compound; space group; system; functional; remark; total magnetic moment per atom [μB/atom]; expt.
MoReSe4; R3m; -; LDA; doubtful: the smearing may have much effect on the result; 0.00; -
Bi₂RuFeO₆; R3; biaxially strained by +1% in the (0001) plane; PBE; -; 0.60; -
FeMo₂; P-3m1; P-3m1 atomic arrangement with 50% mixed pairs; PBE; -; 0.82; -
FeIr₂Ni; P-6m2; -; PBEsol; -; 0.36; -
TiHf₂NbO₈; Cmm2; -; LDA; -; 0.07; -
Ba2FeNbO6; P4/mmm; at 7.5 GPa; HSEsol; -; 0.49; -
inverse Heusler Mn2CoGe; F-43m; -0.5% uniaxial strain along [001]; PBEsol; doubtful; 0.75; unstrained Mn2CoGe (F-43m): saturation moment per atom 0.7475 μB (polycrystal, 5 K, SQUID)
CaVS3; P4mm; spins alternating (001) planes; PBE; -; 0.00; -
sodium nickel oxide (NaNiO₂); Cmcm; AFM, alternating (001) planes; LDA; -; 0.00; -
V₅CoSb₃; P6₃/mcm; -; PBE; -; 0.17; -
Ba₂FeVO₆; Pmm2; -0.8% strain applied along the [100] axis; PBEsol; -; 0.38; -
PtCoPd₆; R-3m; using the PtCoNi₆ cell parameters; PBEsol; -; 0.24; -
NiAs-type CrTe; P63/mmc; spins alternating (0001) planes; PBEsol; -; 0.00; CrTe (P63/mmc): saturation moment per atom 1.25 μB (0 K)
Co2GeSi; Pmn21; -; r²SCAN; -; 0.24; -
Cr₂PBr₂I; Pmm2; shear strain of +1.5% between the [100] and [001] directions; LDA; -; 1.00; -
Nb₃VO₈; Cmmm; -3% strain along [010], no Poisson relaxation; PBEsol; not the ground state; 0.25; -